Relaxed structures from a DFT study of Re on C's site in Si2CN4 (Aea2)

They can include metastable forms and reference structures, such as a clean host or a free molecule. Learned potentials proposed many of the starting structures, and made any amorphous part.

A periodic cell (C11N48ReSi24, charge +1), relaxed in r2SCAN with forces of up to 0.41 eV/Å left:
84
Lattice="10.9346 0 0 5.4673 -6.963 -7.2743 5.4673 6.963 -7.2743" pbc="T T T"
C 16.335 0.057 -14.246
N 19.402 -1.106 -12.083
C 19.225 0.08 -11.972
C 13.604 0.011 -11.792
N 13.474 1.211 -11.824
N 19.066 1.269 -11.815
N 13.741 -1.185 -11.685
Si 7.679 -3.973 -9.757
Si 13.086 -4.209 -9.674
Si 15.824 -2.858 -9.692
Si 10.405 -2.761 -9.705
Si 16.925 2.734 -9.708
Si 11.353 2.868 -9.671
Si 8.655 4.218 -9.667
Si 14.147 4.09 -9.649
N 10.783 -1.131 -9.484
C 10.823 0.075 -9.459
N 16.838 1.073 -9.457
N 16.175 -1.243 -9.372
C 16.492 -0.083 -9.445
N 10.852 1.281 -9.376
N 17.103 -3.801 -8.963
N 11.588 -3.751 -8.93
N 14.338 -3.275 -8.937
N 8.88 -3.094 -8.924
N 12.877 3.161 -8.933
N 7.433 3.289 -8.899
N 15.615 3.526 -8.931
N 10.177 3.938 -8.93
Re 6.582 6.434 -7.778
N 6.117 -5.903 -7.289
Si 6.056 -4.171 -7.284
Si 14.193 -2.891 -7.274
Si 13.005 2.728 -7.274
Si 15.802 3.82 -7.262
Si 11.412 -4.094 -7.25
Si 8.714 -2.752 -7.234
Si 7.666 2.811 -7.244
Si 10.332 4.22 -7.223
C 13.614 -0.084 -7.063
C 8.288 0.058 -7.06
N 13.275 1.075 -7.068
N 8.305 1.265 -7.096
N 10.963 -5.705 -6.992
N 13.958 -1.239 -7.003
N 8.291 -1.143 -6.97
N 5.377 5.453 -7.047
N 10.759 5.818 -6.896
N 12.933 -3.774 -6.504
N 7.506 -3.728 -6.48
N 15.675 -3.37 -6.505
N 10.228 -3.093 -6.492
N 6.109 2.916 -6.489
N 11.511 3.168 -6.523
N 14.287 3.61 -6.515
N 8.78 3.906 -6.498
Si 4.901 -2.841 -4.865
Si 14.192 4.194 -4.904
Si 7.633 -4.124 -4.805
Si 13.105 -4.106 -4.829
Si 10.364 -2.778 -4.802
N 5.336 -1.217 -4.769
Si 5.95 2.736 -4.781
Si 11.413 2.856 -4.837
Si 8.648 4.175 -4.793
C 5.444 -0.031 -4.595
N 10.768 -1.163 -4.499
C 10.964 0.029 -4.531
N 11.192 1.214 -4.489
N 5.54 1.151 -4.361
N 6.096 -3.78 -4.071
N 11.578 -3.793 -4.087
N 8.841 -3.144 -4.065
N 3.351 -3.05 -4.076
N 7.472 3.129 -4.076
N 12.907 3.365 -4.116
N 4.744 3.789 -4.102
N 10.176 3.782 -4.09
N 2.803 1.319 -2.517
C 2.778 0.154 -2.316
C 8.182 -0.062 -2.096
N 7.909 1.113 -2.119
N 8.454 -1.237 -2.013
N 2.626 -1.049 -1.931

A periodic cell (C11N48ReSi24, charge +1), relaxed in r2SCAN with forces of up to 0.47 eV/Å left:
84
Lattice="10.9346 0 0 5.4673 -6.963 -7.2743 5.4673 6.963 -7.2743" pbc="T T T"
C 16.37 0.014 -14.275
Re 10.329 -0.224 -13.543
N 19.79 -0.976 -12.234
C 19.196 0.102 -11.949
N 13.796 -1.211 -11.817
C 13.663 -0.013 -11.841
N 13.537 1.187 -11.795
N 18.788 1.194 -11.752
Si 13.136 -4.19 -9.679
Si 7.676 -4.103 -9.7
Si 15.855 -2.853 -9.684
Si 10.42 -2.824 -9.679
Si 11.417 2.817 -9.698
Si 16.933 2.777 -9.726
Si 14.167 4.107 -9.693
Si 8.7 4.174 -9.684
N 16.678 1.125 -9.553
C 16.45 -0.055 -9.499
C 10.908 0.001 -9.461
N 10.796 -1.199 -9.448
N 16.254 -1.24 -9.402
N 10.998 1.203 -9.427
N 12.932 3.162 -8.953
N 15.651 3.61 -8.96
N 11.62 -3.808 -8.935
N 17.081 -3.829 -8.933
N 8.891 -3.153 -8.938
N 14.347 -3.209 -8.934
N 7.485 3.19 -8.944
N 10.219 3.814 -8.946
Si 11.445 -4.145 -7.257
Si 8.725 -2.818 -7.257
Si 14.179 -2.811 -7.273
Si 7.708 2.771 -7.283
Si 13.099 2.792 -7.287
Si 15.899 3.905 -7.31
Si 10.38 4.163 -7.268
Si 5.994 -4.096 -7.242
N 5.6 5.523 -7.236
C 8.245 -0.022 -7.051
N 8.226 1.182 -7.094
N 8.27 -1.224 -6.955
N 13.697 -1.221 -7
C 13.6 -0.02 -7.043
N 13.495 1.18 -7.022
N 10.772 5.779 -6.976
N 11.043 -5.752 -6.948
N 5.539 -5.709 -6.809
N 7.523 -3.824 -6.516
N 12.988 -3.83 -6.517
N 10.251 -3.137 -6.517
N 15.711 -3.097 -6.529
N 6.162 2.979 -6.512
N 11.608 3.196 -6.522
N 14.364 3.732 -6.532
N 8.863 3.8 -6.517
Si 14.262 4.131 -4.878
Si 7.658 -4.171 -4.832
Si 13.074 -4.05 -4.835
Si 4.928 -2.816 -4.838
Si 10.35 -2.746 -4.843
Si 6.014 2.744 -4.81
Si 11.475 2.867 -4.844
Si 8.711 4.136 -4.834
N 10.667 -1.111 -4.576
C 10.973 0.056 -4.581
N 5.307 -1.218 -4.496
C 5.454 -0.025 -4.495
N 11.291 1.22 -4.53
N 5.594 1.17 -4.416
N 6.122 -3.823 -4.108
N 11.584 -3.707 -4.097
N 3.41 -3.198 -4.089
N 8.848 -3.157 -4.102
N 7.52 3.135 -4.084
N 12.957 3.393 -4.076
N 4.807 3.784 -4.1
N 10.226 3.771 -4.088
C 2.741 0.037 -2.28
N 2.651 1.239 -2.333
N 2.846 -1.162 -2.198
N 8.419 -1.228 -2.084
C 8.226 -0.039 -2.143
N 8.038 1.152 -2.13

A periodic cell (C11N48ReSi24, atomic moments summing to 0.7 μB), relaxed in r2SCAN with forces of up to 0.37 eV/Å left:
84
Lattice="10.9346 0 0 5.4673 -6.963 -7.2743 5.4673 6.963 -7.2743" pbc="T T T"
C 16.406 0.007 -14.298
N 13.556 1.246 -11.964
C 13.65 0.046 -11.922
C 19.161 0 -11.865
N 13.753 -1.155 -11.826
N 19.236 -1.207 -11.833
N 19.08 1.204 -11.832
Si 7.583 -4.171 -9.671
Si 13.13 -4.195 -9.7
Si 10.395 -2.88 -9.697
Si 15.803 -2.751 -9.686
Si 11.432 2.775 -9.7
Si 16.977 2.788 -9.703
Si 14.173 4.068 -9.69
Si 8.759 4.251 -9.665
C 10.891 -0.055 -9.471
N 11.059 1.14 -9.473
N 10.718 -1.248 -9.407
N 15.968 -1.097 -9.409
C 16.435 0.014 -9.448
N 16.909 1.122 -9.427
N 15.643 3.564 -8.957
N 11.62 -3.834 -8.942
N 17.074 -3.603 -8.907
N 8.899 -3.322 -8.934
N 14.33 -3.224 -8.932
N 12.943 3.118 -8.942
N 7.489 3.333 -8.93
N 10.243 3.756 -8.928
N 16.23 5.707 -7.427
Si 11.458 -4.152 -7.251
Si 14.15 -2.818 -7.269
Si 8.781 -2.745 -7.299
N 8.486 -1.087 -7.267
Si 13.109 2.794 -7.259
Si 7.679 2.903 -7.275
Si 15.837 4.054 -7.323
Si 10.415 4.159 -7.266
Si 6.026 -3.926 -7.215
C 8.28 0.097 -7.172
N 13.65 -1.221 -7.057
N 11.005 -5.752 -6.956
C 13.587 -0.018 -7.038
N 13.511 1.183 -6.958
N 8.085 1.28 -7.043
N 10.871 5.767 -7.026
N 5.845 -5.58 -6.761
N 12.985 -3.831 -6.509
N 7.519 -3.544 -6.477
N 10.276 -3.118 -6.517
N 15.675 -3.059 -6.5
N 6.156 3.203 -6.512
N 11.602 3.165 -6.506
N 14.334 3.774 -6.52
N 8.887 3.865 -6.511
Si 7.659 -4.09 -4.859
Si 13.164 -4.147 -4.826
Si 4.925 -2.772 -4.81
Si 10.413 -2.815 -4.824
Si 5.996 2.832 -4.846
Si 11.425 2.824 -4.834
Si 14.174 4.134 -4.839
Si 8.709 4.196 -4.832
C 5.499 0.018 -4.587
C 10.886 0.008 -4.58
N 5.608 1.218 -4.574
N 10.962 1.212 -4.601
N 5.405 -1.181 -4.548
N 10.802 -1.194 -4.477
N 6.136 -3.787 -4.093
N 11.625 -3.817 -4.103
N 8.888 -3.165 -4.093
N 3.401 -3.109 -4.074
N 12.962 3.13 -4.083
N 7.511 3.183 -4.094
N 4.764 3.786 -4.104
N 10.235 3.84 -4.088
N 3.191 -1.024 -2.181
C 8.186 -0.069 -2.193
N 8.022 1.128 -2.21
N 8.362 -1.261 -2.118
N 1.969 1.077 -2.049
C 2.395 -0.149 -1.772
Re 11.464 0.219 -0.789

A periodic cell (C11N48ReSi24, charge -1), relaxed in r2SCAN with forces of up to 0.30 eV/Å left:
84
Lattice="10.9346 0 0 5.4673 -6.963 -7.2743 5.4673 6.963 -7.2743" pbc="T T T"
C 16.394 -0.012 -14.311
N 19.252 -1.243 -11.971
C 13.634 0.016 -11.883
C 19.157 -0.042 -11.939
N 13.548 1.223 -11.876
N 13.737 -1.186 -11.82
N 19.043 1.156 -11.831
Si 13.099 -4.324 -9.694
Si 7.675 -4.075 -9.693
Si 10.432 -2.794 -9.717
Si 15.801 -2.817 -9.706
Si 16.975 2.719 -9.702
Si 11.454 2.877 -9.714
Si 8.708 4.192 -9.709
Si 14.274 4.188 -9.663
N 10.811 -1.157 -9.485
C 16.381 -0.051 -9.471
C 10.971 0.04 -9.497
N 16.89 1.042 -9.464
N 15.872 -1.145 -9.425
N 11.136 1.235 -9.446
N 17.138 -3.585 -8.957
N 8.913 -3.12 -8.956
N 10.217 3.812 -8.951
N 11.612 -3.785 -8.947
N 14.355 -3.36 -8.945
N 7.508 3.223 -8.946
N 12.938 3.317 -8.948
N 15.679 3.498 -8.921
Si 11.45 -4.167 -7.281
Si 6.006 -4.027 -7.301
Si 14.166 -2.897 -7.3
Si 8.761 -2.784 -7.272
N 13.348 1.094 -7.269
Si 7.703 2.814 -7.283
Si 13.067 2.757 -7.314
Si 10.384 4.148 -7.266
N 5.579 -5.639 -7.24
C 13.525 -0.096 -7.207
Si 15.843 3.897 -7.247
N 13.675 -1.289 -7.112
C 8.341 0.04 -7.078
N 8.303 1.242 -7.114
N 10.998 -5.773 -7.006
N 8.402 -1.161 -6.987
N 10.846 5.748 -6.993
N 5.276 5.495 -6.891
N 12.976 -3.87 -6.522
N 7.521 -3.715 -6.522
N 10.263 -3.172 -6.518
N 15.699 -3.098 -6.528
N 6.168 2.957 -6.527
N 11.571 3.124 -6.526
N 14.332 3.546 -6.493
N 8.853 3.849 -6.52
Si 7.677 -4.109 -4.853
Si 14.2 4.089 -4.878
Si 13.144 -4.2 -4.846
Si 4.913 -2.806 -4.849
Si 10.425 -2.829 -4.839
Si 5.993 2.759 -4.83
Si 11.441 2.812 -4.834
Si 8.681 4.154 -4.833
N 10.901 -1.218 -4.621
C 10.978 -0.016 -4.59
N 5.305 -1.209 -4.501
C 5.402 -0.009 -4.534
N 5.469 1.191 -4.51
N 11.07 1.187 -4.506
N 11.614 -3.854 -4.103
N 6.143 -3.779 -4.122
N 3.397 -3.178 -4.106
N 8.888 -3.119 -4.089
N 7.508 3.118 -4.095
N 12.964 3.172 -4.1
N 4.789 3.789 -4.115
N 10.223 3.808 -4.113
N 7.717 0.957 -2.325
N 2.915 -1.128 -2.215
C 2.726 0.064 -2.192
N 2.559 1.257 -2.125
N 8.954 -1.109 -1.961
C 8.561 0.178 -1.747
Re 10.247 -0.096 -0.631

A periodic cell (C11N48ReSi24, charge -2, atomic moments summing to 0.8 μB), relaxed in r2SCAN with forces of up to 0.14 eV/Å left:
84
Lattice="10.9346 0 0 5.4673 -6.963 -7.2743 5.4673 6.963 -7.2743" pbc="T T T"
Re 12.181 -0.044 -14.337
C 16.424 -0.041 -14.314
C 13.344 0.005 -12.524
N 13.738 -1.114 -11.979
N 13.554 1.194 -12.008
N 19.296 -1.197 -11.872
C 19.156 0.004 -11.88
N 19.014 1.202 -11.825
Si 7.661 -4.202 -9.658
Si 13.137 -4.159 -9.716
Si 10.409 -2.844 -9.715
Si 15.822 -2.785 -9.727
Si 11.431 2.811 -9.722
Si 16.943 2.808 -9.713
Si 14.184 4.111 -9.704
Si 8.692 4.289 -9.648
N 10.84 -1.224 -9.486
C 10.966 -0.024 -9.5
C 16.37 0.011 -9.47
N 16.07 -1.151 -9.406
N 11.086 1.174 -9.444
N 16.69 1.169 -9.449
N 17.08 -3.664 -8.969
N 8.89 -3.149 -8.973
N 7.485 3.221 -8.953
N 12.939 3.185 -8.951
N 10.221 3.767 -8.96
N 11.62 -3.819 -8.949
N 14.335 -3.199 -8.944
N 15.669 3.674 -8.948
Si 11.473 -4.186 -7.271
Si 5.974 -3.994 -7.287
Si 8.766 -2.8 -7.297
Si 14.157 -2.805 -7.279
Si 7.671 2.802 -7.299
Si 13.108 2.825 -7.277
Si 15.903 3.992 -7.269
Si 10.374 4.118 -7.288
N 13.636 -1.205 -7.066
C 8.369 0.03 -7.109
C 13.588 -0.001 -7.077
N 8.209 1.219 -7.132
N 5.727 5.471 -7.063
N 11.128 -5.811 -7.004
N 5.603 -5.616 -7.018
N 8.574 -1.151 -7.028
N 13.527 1.203 -7.031
N 10.825 5.725 -7.012
N 12.984 -3.814 -6.514
N 7.474 -3.602 -6.534
N 10.254 -3.226 -6.525
N 15.679 -3.034 -6.519
N 6.118 2.915 -6.526
N 11.596 3.152 -6.517
N 8.861 3.781 -6.544
N 14.348 3.776 -6.528
Si 7.656 -4.18 -4.901
Si 10.377 -2.836 -4.852
Si 8.669 4.267 -4.885
Si 13.145 -4.132 -4.825
Si 4.906 -2.796 -4.821
Si 6.014 2.764 -4.821
Si 11.43 2.832 -4.827
Si 14.188 4.121 -4.841
N 10.778 -1.202 -4.612
C 10.907 -0.001 -4.61
N 11.026 1.2 -4.562
N 5.331 -1.197 -4.507
C 5.494 -0.008 -4.464
N 5.686 1.177 -4.358
N 6.127 -3.797 -4.119
N 11.607 -3.794 -4.111
N 8.857 -3.171 -4.109
N 3.382 -3.116 -4.074
N 7.517 3.198 -4.105
N 12.964 3.157 -4.091
N 4.781 3.762 -4.121
N 10.208 3.836 -4.128
C 8.235 -0.019 -2.19
N 8.061 1.174 -2.203
N 8.412 -1.211 -2.125
N 2.964 -1.091 -2.04
N 2.565 1.207 -2.016
C 2.43 -0.009 -1.549

A periodic cell (C11N48ReSi24, charge -3), relaxed in r2SCAN with forces of up to 0.26 eV/Å left:
84
Lattice="10.9346 0 0 5.4673 -6.963 -7.2743 5.4673 6.963 -7.2743" pbc="T T T"
C 16.437 -0.032 -14.422
Re 11.375 -0.003 -12.72
C 13.254 -0.077 -12.036
C 19.028 -0.171 -11.871
N 13.444 1.239 -11.885
N 19.164 -1.37 -11.845
N 14.17 -0.997 -11.808
N 18.813 1.02 -11.841
C 11.061 0.006 -10.55
N 10.833 -1.16 -9.95
Si 10.45 -2.736 -9.816
N 11.107 1.118 -9.827
Si 11.466 2.72 -9.819
Si 13.16 -4.075 -9.723
Si 15.913 -2.835 -9.669
Si 8.737 4.046 -9.702
Si 14.2 4.159 -9.659
Si 7.694 -4.198 -9.643
Si 16.904 2.809 -9.644
N 16.369 -1.219 -9.375
C 16.399 -0.013 -9.419
N 16.453 1.195 -9.367
N 11.654 -3.719 -8.959
N 8.933 -3.177 -8.978
N 12.96 3.174 -8.96
N 10.241 3.682 -8.957
N 17.099 -3.845 -8.899
N 14.385 -3.16 -8.931
N 7.508 3.12 -8.928
N 15.737 3.85 -8.878
Si 11.491 -4.163 -7.31
Si 8.809 -2.804 -7.303
Si 14.174 -2.832 -7.258
Si 13.08 2.765 -7.307
Si 10.402 4.109 -7.302
Si 6.004 -4.079 -7.166
Si 7.725 2.804 -7.246
N 10.888 5.729 -7.158
N 11.074 -5.794 -7.122
C 13.484 -0.074 -7.073
C 8.431 0.043 -7.065
Si 15.893 4.074 -7.139
N 13.55 -1.277 -7.021
N 8.578 -1.149 -7.047
N 13.4 1.125 -7.043
N 8.306 1.24 -7.004
N 5.537 -5.547 -6.534
N 13.016 -3.903 -6.518
N 7.555 -3.649 -6.524
N 10.298 -3.215 -6.51
N 15.722 -2.965 -6.541
N 6.163 2.948 -6.547
N 11.593 3.144 -6.502
N 14.325 3.652 -6.523
N 8.879 3.869 -6.522
N 5.374 5.487 -6.324
Si 7.686 -4.13 -4.852
Si 13.131 -4.284 -4.835
Si 10.435 -2.874 -4.828
Si 4.892 -2.751 -4.84
Si 6.074 2.733 -4.84
Si 11.422 2.779 -4.825
Si 14.182 3.978 -4.842
Si 8.761 4.338 -4.827
N 10.894 -1.255 -4.578
C 10.936 -0.051 -4.62
N 10.979 1.155 -4.602
N 4.892 -1.075 -4.501
C 5.457 -0.008 -4.528
N 6.021 1.06 -4.497
N 11.631 -3.854 -4.064
N 6.223 -3.51 -4.111
N 3.422 -3.32 -4.098
N 8.933 -3.155 -4.059
N 12.951 3.034 -4.066
N 7.533 3.289 -4.11
N 4.718 3.485 -4.109
N 10.257 3.776 -4.068
N 2.864 -1.276 -2.19
C 2.737 -0.075 -2.16
C 8.224 0.044 -2.195
N 8.083 1.243 -2.208
N 8.358 -1.157 -2.14
N 2.612 1.125 -2.087

A periodic cell (C11N48ReSi24, charge -3), relaxed in r2SCAN with forces of up to 0.30 eV/Å left:
84
Lattice="10.9346 0 0 5.4673 -6.963 -7.2743 5.4673 6.963 -7.2743" pbc="T T T"
C 16.435 -0.073 -14.311
Re 12.056 0.016 -14.349
C 13.35 0.006 -12.7
N 13.719 -1.103 -12.063
N 13.582 1.198 -12.132
N 19.244 -1.208 -11.859
C 19.148 -0.002 -11.871
N 19.041 1.201 -11.813
Si 13.133 -4.164 -9.724
Si 10.414 -2.835 -9.715
Si 15.803 -2.767 -9.735
Si 11.422 2.817 -9.737
Si 16.947 2.811 -9.704
Si 14.176 4.094 -9.709
Si 7.665 -4.218 -9.609
Si 8.682 4.342 -9.641
N 10.896 -1.222 -9.522
C 10.985 -0.021 -9.517
C 16.333 0.027 -9.482
N 15.945 -1.109 -9.434
N 11.07 1.181 -9.436
N 16.735 1.16 -9.448
N 17.088 -3.585 -8.974
N 8.895 -3.107 -8.978
N 10.219 3.778 -8.966
N 11.617 -3.827 -8.947
N 14.331 -3.22 -8.939
N 7.483 3.24 -8.947
N 12.927 3.179 -8.948
N 15.654 3.655 -8.946
Si 11.482 -4.213 -7.27
Si 5.973 -3.905 -7.287
Si 8.793 -2.771 -7.3
Si 14.141 -2.802 -7.281
Si 7.643 2.807 -7.298
Si 13.099 2.812 -7.274
Si 15.873 4.022 -7.266
Si 10.367 4.092 -7.287
N 13.531 -1.221 -7.12
N 8.802 -1.096 -7.054
C 8.398 0.036 -7.111
C 13.54 -0.016 -7.108
N 8.037 1.179 -7.117
N 5.562 5.54 -7.072
N 11.199 -5.853 -7.026
N 5.539 -5.482 -6.97
N 13.532 1.189 -7.042
N 10.805 5.699 -6.986
N 12.993 -3.831 -6.507
N 7.46 -3.469 -6.518
N 10.256 -3.275 -6.516
N 15.67 -2.926 -6.523
N 6.102 2.962 -6.523
N 11.587 3.123 -6.51
N 8.868 3.727 -6.544
N 14.323 3.759 -6.513
Si 7.659 -4.19 -4.933
Si 8.655 4.289 -4.903
Si 13.164 -4.13 -4.815
Si 10.384 -2.865 -4.849
Si 4.913 -2.768 -4.818
Si 6 2.79 -4.826
Si 11.421 2.816 -4.811
Si 14.162 4.107 -4.828
N 10.787 -1.225 -4.616
C 10.901 -0.023 -4.602
N 5.39 -1.187 -4.457
N 11 1.182 -4.55
C 5.495 0.01 -4.448
N 5.635 1.204 -4.375
N 6.125 -3.796 -4.131
N 11.619 -3.808 -4.104
N 8.864 -3.186 -4.108
N 3.387 -3.092 -4.071
N 12.96 3.119 -4.069
N 7.507 3.203 -4.107
N 4.766 3.774 -4.118
N 10.2 3.837 -4.131
C 8.225 -0.032 -2.206
N 8.042 1.159 -2.236
N 8.403 -1.223 -2.135
N 2.96 -1.028 -2.097
N 2.543 1.252 -1.781
C 2.425 -0.032 -1.402

A periodic cell (C11N48ReSi24, charge +1), relaxed in r2SCAN with forces of up to 0.52 eV/Å left:
84
Lattice="10.9346 0 0 5.4673 -6.963 -7.2743 5.4673 6.963 -7.2743" pbc="T T T"
C 16.364 0.034 -14.294
Re 10.373 -0.236 -13.523
N 19.818 -0.975 -12.238
C 19.193 0.093 -11.979
N 13.832 -1.173 -11.787
C 13.684 0.023 -11.841
N 13.55 1.222 -11.819
N 18.747 1.172 -11.789
Si 13.139 -4.182 -9.698
Si 7.686 -4.1 -9.717
Si 15.862 -2.855 -9.69
Si 10.427 -2.821 -9.699
Si 11.415 2.832 -9.716
Si 16.939 2.769 -9.738
Si 14.173 4.118 -9.698
Si 8.696 4.171 -9.704
N 16.709 1.111 -9.58
N 10.808 -1.193 -9.474
C 16.465 -0.064 -9.499
C 10.91 0.009 -9.495
N 10.991 1.212 -9.472
N 16.258 -1.245 -9.373
N 8.899 -3.143 -8.954
N 7.488 3.192 -8.953
N 12.929 3.172 -8.968
N 15.648 3.587 -8.973
N 10.215 3.821 -8.958
N 11.624 -3.802 -8.947
N 17.089 -3.839 -8.949
N 14.352 -3.213 -8.946
Si 6.008 -4.092 -7.254
Si 11.44 -4.131 -7.269
Si 8.732 -2.792 -7.277
Si 14.184 -2.813 -7.287
Si 7.716 2.796 -7.287
Si 13.093 2.798 -7.301
Si 15.905 3.908 -7.33
Si 10.381 4.183 -7.282
N 5.614 5.527 -7.27
C 8.263 0.01 -7.063
C 13.594 -0.019 -7.06
N 8.262 1.216 -7.066
N 11.011 -5.729 -6.954
N 8.272 -1.194 -7.004
N 13.715 -1.218 -7.016
N 13.463 1.178 -7.043
N 10.794 5.797 -7.008
N 5.587 -5.709 -6.792
N 14.371 3.723 -6.551
N 7.532 -3.789 -6.53
N 12.986 -3.824 -6.533
N 10.258 -3.105 -6.533
N 15.713 -3.104 -6.544
N 6.167 2.985 -6.525
N 11.605 3.209 -6.535
N 8.861 3.844 -6.526
Si 13.064 -4.066 -4.854
Si 4.913 -2.816 -4.854
Si 10.361 -2.729 -4.854
Si 11.48 2.886 -4.854
Si 14.273 4.131 -4.898
Si 7.666 -4.135 -4.848
Si 6.03 2.75 -4.825
Si 8.72 4.173 -4.838
N 10.71 -1.1 -4.592
C 10.996 0.072 -4.591
N 5.208 -1.2 -4.514
C 5.438 -0.02 -4.515
N 11.3 1.24 -4.532
N 5.659 1.162 -4.44
N 6.131 -3.789 -4.122
N 11.581 -3.709 -4.109
N 3.408 -3.233 -4.1
N 8.85 -3.116 -4.114
N 7.527 3.168 -4.097
N 12.963 3.412 -4.089
N 4.812 3.773 -4.115
N 10.234 3.789 -4.098
N 2.676 1.244 -2.359
C 2.747 0.039 -2.315
N 2.833 -1.163 -2.244
N 8.034 1.152 -2.185
C 8.239 -0.035 -2.148
N 8.45 -1.221 -2.047

A periodic cell (C11N48ReSi24, charge -1), relaxed in r2SCAN with forces of up to 0.26 eV/Å left:
84
Lattice="10.9346 0 0 5.4673 -6.963 -7.2743 5.4673 6.963 -7.2743" pbc="T T T"
C 16.406 -0.009 -14.311
N 13.552 1.237 -11.993
N 19.248 -1.241 -11.87
C 13.649 0.037 -11.948
C 19.159 -0.034 -11.874
N 13.765 -1.161 -11.829
N 19.052 1.168 -11.809
Si 7.589 -4.207 -9.663
Si 13.159 -4.206 -9.708
Si 10.414 -2.903 -9.714
Si 15.824 -2.73 -9.696
Si 11.431 2.773 -9.714
Si 16.997 2.805 -9.701
Si 14.185 4.063 -9.688
Si 8.765 4.313 -9.688
N 10.739 -1.26 -9.457
N 15.903 -1.053 -9.456
C 10.899 -0.064 -9.501
C 16.413 0.04 -9.46
N 11.053 1.134 -9.485
N 16.92 1.134 -9.412
N 12.95 3.1 -8.954
N 15.658 3.573 -8.953
N 11.651 -3.834 -8.946
N 17.125 -3.508 -8.917
N 8.932 -3.349 -8.945
N 14.356 -3.238 -8.942
N 7.507 3.352 -8.939
N 10.249 3.76 -8.943
Si 11.481 -4.17 -7.26
Si 8.805 -2.769 -7.319
Si 14.159 -2.835 -7.279
N 8.551 -1.099 -7.304
Si 13.101 2.764 -7.27
Si 7.695 2.884 -7.295
Si 15.854 4.014 -7.296
Si 10.415 4.146 -7.279
Si 6.025 -3.912 -7.243
C 8.348 0.085 -7.214
N 16.278 5.632 -7.241
N 13.551 -1.266 -7.095
C 13.519 -0.062 -7.071
N 8.168 1.271 -7.093
N 11.013 -5.768 -6.984
N 13.461 1.139 -6.991
N 10.872 5.752 -7.015
N 5.674 -5.512 -6.866
N 13.013 -3.875 -6.515
N 7.53 -3.535 -6.489
N 10.296 -3.143 -6.522
N 15.692 -2.981 -6.524
N 6.162 3.087 -6.523
N 11.601 3.152 -6.513
N 14.34 3.696 -6.518
N 8.889 3.854 -6.518
Si 7.663 -4.095 -4.879
Si 13.18 -4.172 -4.825
Si 4.933 -2.778 -4.827
Si 10.423 -2.826 -4.831
Si 6.021 2.791 -4.844
Si 11.436 2.814 -4.833
Si 14.186 4.091 -4.848
Si 8.723 4.193 -4.843
C 10.885 0.002 -4.585
N 10.952 1.207 -4.605
N 5.447 -1.203 -4.527
N 10.801 -1.201 -4.512
C 5.53 -0.004 -4.528
N 5.644 1.194 -4.473
N 6.142 -3.799 -4.109
N 11.639 -3.821 -4.108
N 8.899 -3.181 -4.095
N 3.418 -3.135 -4.089
N 12.974 3.102 -4.087
N 7.534 3.176 -4.102
N 4.784 3.757 -4.121
N 10.252 3.847 -4.099
N 3.219 -0.966 -2.311
C 8.207 -0.078 -2.189
N 8.035 1.115 -2.228
N 8.354 -1.274 -2.109
N 1.959 1.087 -1.964
C 2.365 -0.194 -1.74
Re 0.677 0.088 -0.634

A periodic cell (C11N48ReSi24, charge -3), relaxed in r2SCAN with forces of up to 0.29 eV/Å left:
84
Lattice="10.9346 0 0 5.4673 -6.963 -7.2743 5.4673 6.963 -7.2743" pbc="T T T"
C 16.376 0.006 -14.434
Re 10.509 -0.022 -12.728
C 19.562 0.056 -12.05
N 19.379 -1.261 -11.9
N 13.999 -1.041 -11.868
C 13.79 0.151 -11.887
N 13.658 1.351 -11.851
N 18.644 0.974 -11.825
C 10.824 -0.024 -10.56
N 11.051 1.137 -9.949
Si 10.413 -2.743 -9.832
N 10.785 -1.145 -9.849
Si 11.43 2.715 -9.829
Si 7.676 -4.179 -9.673
Si 13.145 -4.061 -9.713
Si 15.908 -2.825 -9.656
Si 16.897 2.819 -9.683
Si 8.72 4.055 -9.736
Si 14.185 4.185 -9.658
N 16.366 -1.211 -9.389
C 16.416 -0.003 -9.434
N 16.441 1.203 -9.383
N 11.638 -3.706 -8.971
N 8.916 -3.195 -8.973
N 12.942 3.171 -8.992
N 10.224 3.694 -8.972
N 17.074 -3.868 -8.892
N 14.367 -3.124 -8.939
N 7.489 3.145 -8.945
N 15.712 3.83 -8.911
Si 11.479 -4.135 -7.316
Si 8.8 -2.791 -7.318
Si 14.157 -2.822 -7.252
Si 7.701 2.806 -7.275
Si 13.066 2.783 -7.321
Si 10.384 4.138 -7.324
N 10.999 -5.756 -7.165
Si 5.986 -4.102 -7.154
Si 15.874 4.056 -7.177
C 13.451 -0.067 -7.073
C 8.393 0.045 -7.086
N 13.285 1.121 -7.108
N 8.316 1.246 -7.057
N 10.793 5.769 -7.137
N 13.592 -1.26 -6.963
N 8.483 -1.154 -7.033
N 15.72 -2.976 -6.559
N 6.155 2.938 -6.555
N 13.001 -3.892 -6.537
N 7.555 -3.68 -6.537
N 10.287 -3.171 -6.517
N 11.58 3.195 -6.522
N 14.324 3.615 -6.536
N 8.861 3.87 -6.529
N 5.408 5.522 -6.544
N 5.571 -5.517 -6.341
Si 7.701 -4.001 -4.855
Si 4.874 -2.758 -4.854
Si 6.052 2.727 -4.851
Si 14.194 4.106 -4.867
Si 13.118 -4.36 -4.842
Si 10.459 -2.801 -4.841
Si 11.442 2.852 -4.84
Si 8.747 4.263 -4.849
N 10.908 -1.177 -4.62
C 10.945 0.028 -4.636
N 10.98 1.233 -4.591
N 4.94 -1.087 -4.513
C 5.498 -0.017 -4.535
N 6.058 1.054 -4.5
N 11.623 -3.798 -4.082
N 6.228 -3.515 -4.125
N 3.413 -3.312 -4.123
N 8.929 -3.05 -4.081
N 12.945 3.136 -4.073
N 7.52 3.303 -4.11
N 4.719 3.482 -4.122
N 10.247 3.833 -4.077
N 2.869 -1.262 -2.221
C 2.72 -0.064 -2.209
C 8.218 0.064 -2.173
N 2.577 1.135 -2.153
N 8.097 1.266 -2.199
N 8.334 -1.138 -2.105
